Simulation summary

Calculations on rocksalt vanadium monocarbide [Fm-3m, #225] with DFT-r2SCAN yield a volume per atom of 8.9 Å^3/atom. Experimentally, VC (Fm-3m) has a volume of 9.14 Å³/atom (diffraction).